Simulation summary

Task: estimate the r²SCAN result for SrCa2O3 (P-3m1) (temperature: 500).
Answer: phonon thermal conductivity κ<sub>ph</sub> in the direction where it is highest, from the Boltzmann equation with r2SCAN at 500 K 5.44 W/mK, κ<sub>L</sub> (avg., isotopically pure, 500 K, r2SCAN-BTE) 5.24 W/mK, four-phonon contribution to the total scattering rate of heat-carrying phonons at 500 K (BTE, r2SCAN) 10.5 %, Λ<sub>50</sub> at 500 K (phonon BTE, r2SCAN) 15.9 nm, lattice thermal conductivity along the a axis at 500 K from the Boltzmann transport equation with r2SCAN 5.44 W/mK and b-axis κ<sub>l</sub> at T = 500 K obtained by solving the BTE with the r²SCAN functional 5.44 W/mK

Task: estimate the HSE06 with spin-orbit coupling where it matters, averaged at 300 K, over all directions result for CsSb<sub>5</sub>S<sub>8</sub> (Cm, #8).
Answer: HSE06 mean hole effective mass m<sub>h</sub>* 1.36 m_0

Q: What does HSE give for cubic strontium germanate?
A: The theoretical smallest direct band-gap energy E<sub>g</sub>,dir is 2.69 eV.
In experiments on it, the smallest direct gap is 3.5 eV (cubic perovskite).

Q: What does r²SCAN give for Nb<sub>4</sub>W<sub>3</sub>Mo<sub>2</sub> (P-3m1, #164)?
A: The mass per unit volume is 12.36 g/cm3, the energy relative to the most stable decomposition products is 1 meV/atom, the energy of cohesion is 6.85 eV per atom and the DOS(E<sub>F</sub>) is 0.50 per eV per atom.

Task: estimate the r²SCANh result for Y<sub>3</sub>In<sub>2</sub>Ga<sub>3</sub>O<sub>12</sub> (Ia-3d, #230).
Answer: theoretical smallest direct band-gap energy E<sub>g</sub>,dir 4.43 eV, mass per unit volume 6.03 g/cm3 and energy relative to the most stable decomposition products -10 meV/atom
Experimentally, Y3In2Ga3O12 (Ia-3d) has a band gap of 4.96 eV (powder, Cr3+-doped phosphor host).

Q: What does r²SCAN+rVV10 give for a (0001)-oriented BiAsTeSe<sub>2</sub> surface (R3m, #160)?
A: The surface energy γ is 0.19 J/m2.

Task: estimate the r²SCAN result for Na<sub>2</sub>CdTeS (Ima2, #46).
Answer: average volume per atom 27.5 A^3/atom

Q: What does r²SCAN+rVV10 give for AgHg<sub>2</sub>AlSe<sub>4</sub> (I-42m, #121)?
A: The mass per unit volume is 6.66 g/cm3, the energy relative to the most stable decomposition products is 17 meV/atom and the energy of cohesion is 2.85 eV per atom.

Q: What does r²SCAN give for Ti<sub>4</sub>AlN<sub>2</sub> (Cmcm, #63)?
A: The r2SCAN resistivity of a square wire of width 8 nm at 300 K, including any spin-orbit correction is 27.1 μΩ·cm, the Drude momentum relaxation time of electrons at 300 K in r2SCAN, with any spin-orbit coupling correction included is 13.1 fs, the ρ<sub>ph</sub>(77 K) from Ziman's formula (r2SCAN, with any SOC correction) is 2.95 μΩ·cm, the unscreened free-carrier plasma energy (r2SCAN meta-GGA, any SOC correction included) is 3.11 eV, the phonon-limited temperature coefficient of resistivity α (300 K) is 0.434 % per K and the ratio of worst-direction to best-direction resistivity in r2SCAN, after any SOC correction is 4.77.

Task: estimate the r²SCAN result for defect chalcopyrite zinc gallium telluride.
Answer: ion-clamped dielectric constant (r²SCAN) 9.07

Task: estimate the r²SCAN result for Zr<sub>2</sub>Pd<sub>3</sub>Cd (P4mm, #99).
Answer: mass per unit volume 9.42 g/cm3, energy relative to the most stable decomposition products 4 meV/atom, energy of cohesion 4.79 eV per atom and DOS(E<sub>F</sub>) 0.48 per eV per atom

Task: estimate the r²SCAN result for orthorhombic copper zinc silicon sulfide.
Answer: lattice thermal conductivity along the a axis at 300 K from the Boltzmann transport equation with r2SCAN 7.86 W/mK, b-axis κ<sub>l</sub> at T = 300 K obtained by solving the BTE with the r²SCAN functional 6.63 W/mK, κ<sub>L</sub>,c(300 K) from DFT (r2SCAN) + phonon BTE 8.64 W/mK, Λ<sub>50</sub> at 300 K (phonon BTE, r2SCAN) 204.9 nm, κ<sub>L</sub> (avg., isotopically pure, 300 K, r2SCAN-BTE) 7.77 W/mK and four-phonon contribution to the total scattering rate of heat-carrying phonons at 300 K (BTE, r2SCAN) 12.3 %

Task: estimate the r²SCAN+rVV10 result for NaCd4P3 (R-3m).
Answer: K<sub>0</sub> 49 GPa

Q: What does r²SCAN+rVV10 give for ordered SnTe<sub>0.25</sub>S<sub>0.75</sub> (Pm, #6)?
A: The average volume per atom is 26.8 A^3/atom.

Task: estimate the r²SCAN+U result for Mo<sub>4</sub>O<sub>11</sub> (Pc, #7).
Answer: mass per unit volume 4.03 g/cm3 and energy relative to the most stable decomposition products 4 meV/atom

Q: What does r²SCAN give for Ba<sub>2</sub>NF (R-3m, #166)?
A: The mass per unit volume is 5.46 g/cm3 and the energy relative to the most stable decomposition products is -6 meV/atom.

Task: estimate the r²SCAN result for orthorhombic dicalcium germanide.
Answer: e-ph coupling parameter for 0.05 excess electrons per atom using the r²SCAN functional 0.21, logarithmic average phonon frequency ω<sub>log</sub> at a doping of 0.05 electrons per atom in r2SCAN 12.6 meV, r2SCAN superconducting transition temperature from anisotropic theory with 0.05 added electrons per atom 0.0 K and T<sub>c</sub> at 0.05 e/atom electron doping (r2SCAN) 0.0 K

Task: estimate the r²SCAN result for a (100)-oriented Na<sub>3</sub>RuH<sub>7</sub> surface (P4<sub>2</sub>/mnm, #136).
Answer: surface energy γ 0.34 J/m2

Task: estimate the optB86b-vdW result for AgCu<sub>2</sub>SbS<sub>4</sub> (Pmn2<sub>1</sub>, #31).
Answer: formation enthalpy -0.19 eV per atom

Q: What does r²SCAN give for a (100)-oriented La<sub>4</sub>O<sub>4</sub>Se<sub>3</sub> surface (Amm2, #38)?
A: The surface energy γ is 0.84 J/m2.

Q: What does r²SCAN give for LiRu2Si (Fm-3m)?
A: The K<sub>0</sub> is 217 GPa.

Q: What does r²SCAN give for CaNiGe2 (Cmcm)?
A: The average volume per atom is 18.2 A^3/atom.

Task: estimate the r²SCANh result for Zr<sub>3</sub>SiO<sub>8</sub> (I-42m, #121).
Answer: average volume per atom 10.7 A^3/atom

Q: What does r²SCAN give for Y<sub>2</sub>Cu<sub>2</sub>Si<sub>3</sub> (Cmcm, #63)?
A: The magnetic moment per atom is 0.00 μB/atom.

Task: estimate the r²SCAN result for beryllium diphosphide (BeP<sub>2</sub>) (C2/c, #15).
Answer: shear modulus of elasticity 78 GPa and Young's modulus E 183 GPa

Q: What does a calculation of effective masses (r²SCAN on HSE06's structure, without spin-orbit coupling) give for spinel Y<sub>2</sub>CdS<sub>4</sub> (Fd-3m, #227)?
A: The energy separation between the CBM and the opposite-spin conduction band edge is 0.00 eV, the splitting between the lowest and next conduction bands at the conduction band minimum is 1.17 eV, the closest approach in energy of the top valence band to the next lower band around the VBM is 0.00 eV, the m<sub>h</sub>* along the lightest direction is 1.10 m_0, the hole effective mass in the heaviest direction is 1.10 m_0 and the splitting between the spin-up and spin-down valence band maxima is 0.00 eV.

Q: What does Boltzmann equation in r²SCAN give for stannite Cu<sub>2</sub>HgGeTe<sub>4</sub> (I-42m, #121)?
A: The off-diagonal share of the lattice thermal conductivity at 300 K from r2SCAN Boltzmann transport is 2.57 % and the average frequency-normalised phonon broadening at 300 K at the r2SCAN level is 2.3 %.

Q: What does r²SCAN+rVV10 give for Sc<sub>3</sub>CrC<sub>4</sub> (Immm, #71)?
A: The mass per unit volume is 4.25 g/cm3, the energy relative to the most stable decomposition products is -35 meV/atom, the energy of cohesion is 6.48 eV per atom and the DOS(E<sub>F</sub>) is 0.07 per eV per atom.

Task: estimate the r²SCAN+rVV10 result for the (111) surface of BaO3 (Aea2) (remark: may be polar).
Answer: surface energy γ 0.87 J/m2

Q: What does r²SCAN give for Y<sub>4</sub>InN<sub>3</sub> (P6<sub>3</sub>/mmc, #194)?
A: The mass per unit volume is 5.95 g/cm3, the energy relative to the most stable decomposition products is 32 meV/atom, the energy of cohesion is 5.76 eV per atom and the DOS(E<sub>F</sub>) is 0.23 per eV per atom.

Q: What does r²SCAN give for Sc<sub>4</sub>AsSe<sub>3</sub> (Pm-3m, #221)?
A: The 300 K resistivity of 8-nm-wide square nanowires calculated with the r²SCAN functional is 39.4 μΩ·cm.

Task: estimate the r²SCAN result for BaCu<sub>3</sub>Se<sub>3</sub> (Immm, #71).
Answer: average volume per atom 22.5 A^3/atom